Simulation summary

Calculations on Zn<sub>2</sub>MgO<sub>3</sub> (space group P-3m1) with WC yield a computed band gap of 1.95 eV. In the lab, Zn2MgO3 (alloy, P63mc) shows a band gap of 3.99 eV (film, optical transmission).